Computed values

Q: What does DFT-PBEsol give for Pb5S4Te [R-3m, No. 166] ((11-20) in-plane biaxial strain of +1%)?
A: The volume is 27 Å³ per atom.

Q: What does DFT-HSE06 give for SrMnRhP2 [I-4m2]?
A: The volume is 17 Å³ per atom.

Q: What does r2SCAN+D3(BJ) give for ZrSe2 [R-3m] (+1.5% biaxial strain in the (0001) plane)?
A: The volume is 27 Å³ per atom.

Task: estimate the rVV10 result for Ca3Tl3SeS2Cl3 [Cm, No. 8] (under uniaxial strain of -1% in the [100] direction).
Answer: volume 28 Å³ per atom

Task: estimate the DFT-PBEsol result for Sn2P2TeSe [Imm2, No. 44].
Answer: volume 25 Å³ per atom

Q: What does TM give for V4Mo [R-3m, No. 166]?
A: The volume is 14 Å³ per atom.

Task: estimate the EAM (force field) result for D022 tantalum trialuminide ((100) in-plane biaxial strain of -1%).
Answer: volume 17 Å³ per atom
In the lab, unstrained TaAl3 (I4/mmm) shows a volume of 15.75 Å³/atom (293 K, diffraction).

Task: estimate the DFT (LDA) result for copper aluminum disulfide (CuAlS2) [P63/mmc, No. 194] (under uniaxial strain of +2.4% in the [11-20] direction).
Answer: volume 18 Å³ per atom
In the lab, unstrained CuAlS2 (I-42d) shows a volume of 18.57 Å³/atom (diffraction).

Task: estimate the DFT-r2SCAN result for Sc3SbBi2 [P-3m1, No. 164].
Answer: volume 27 Å³ per atom

Task: estimate the r2SCAN-L result for CdPtAl5 [P4/mmm].
Answer: volume 18 Å³ per atom

Q: What does DFT-HSE06 give for Ag10InSn [C2/m, No. 12] ((001) in-plane biaxial strain of -1.5%)?
A: The volume is 18 Å³ per atom.

Q: What does AM05 give for Mg3Au2Ag [P4/mmm, No. 123]?
A: The volume is 17 Å³ per atom.

Q: What does HSE12s give for Cu3Pt [R-3m]?
A: The volume is 13 Å³ per atom.

Q: What does DFT-PBEsol give for TeO2 [Fdd2] (at 10 GPa)?
A: The volume is 13 Å³ per atom.
Experimentally, TeO2 (P41212) at ambient pressure has a volume of 14.70 Å³/atom (diffraction).

Task: estimate the OFR2 result for SrRhGa [P4/nmm, No. 129] ((001) in-plane biaxial strain of +1.5%).
Answer: volume 23 Å³ per atom

Task: estimate the vdW-DF3-opt1 result for Cu3SbSe4 [I-42m, No. 121].
Answer: volume 22 Å³ per atom
In experiments on it, the volume is 22.59 Å³/atom (diffraction).